{"formula": "C6F8", "sg": "P21/c", "xc": "r2SCAN+D4", "crystal density [g/cm3]": 2.15, "E_hull (compound itself excluded from the hull) [meV atom⁻¹]": 352}
{"formula": "K3Au3As2", "sg": "R-3m", "xc": "r2SCAN+rVV10", "magnetic moment [μ_B/atom]": 0.0}
{"formula": "cubic perovskite F3MnRb", "xc": "r2SCAN+U", "bulk modulus B_0 [GPa]": 69, "observed": "bulk modulus = 67 GPa (from the measured elastic constants of Rousseau et al. 1974)"}
{"formula": "RbFeTi3O8", "sg": "Cm", "xc": "r2SCAN+U", "shear modulus [GPa]": 53, "E-modulus [GPa]": 142}
{"formula": "Ge5Si11", "sg": "P1", "xc": "a photovoltaic cell's simulation (drift-diffusion, with HSE06's gap and AMSET on r2SCAN's bands)", "power conversion efficiency under 520 nm laser illumination [%]": 13.7, "FF (laser, λ = 520 nm) [%]": 72, "J_sc/P_in (520 nm laser) [mA/W]": 392, "Voc (520 nm laser) [V]": 0.49}
{"formula": "ThCu2Ge2", "sg": "I4/mmm", "xc": "r²SCAN", "crystal density [g/cm3]": 9.55, "E_hull (compound itself excluded from the hull) [meV atom⁻¹]": -48, "cohesive energy per atom [eV atom⁻¹]": 4.81, "Fermi-level density of states [per eV per atom]": 0.31}
{"formula": "CoH5Mg2", "sg": "P4/nmm", "xc": "r²SCAN", "H2 release energy [eV per molecule]": 0.96, "relative mass loss Δm/m_0 for the first H2 release step [%]": 4.48}
{"formula": "Co2Pd3", "sg": "R-3m", "xc": "r²SCAN", "bulk modulus B_0 [GPa]": 175}
{"formula": "HfTa3N6", "sg": "P21/m", "case": "(013) surface", "xc": "r²SCAN", "γ_surf [J/m^2]": 1.7}
{"formula": "Cd3MgTe4", "sg": "Amm2", "xc": "r2SCAN+rVV10", "enthalpy of formation [eV atom⁻¹]": -0.6}
{"formula": "(21-30) GeNSc2 surface", "sg": "P63/mmc", "xc": "r2SCAN+rVV10", "γ_surf [J/m^2]": 1.7}
{"formula": "La3NiZn3", "sg": "Imm2", "xc": "r²SCAN", "mean atomic volume [Å^3/atom]": 24}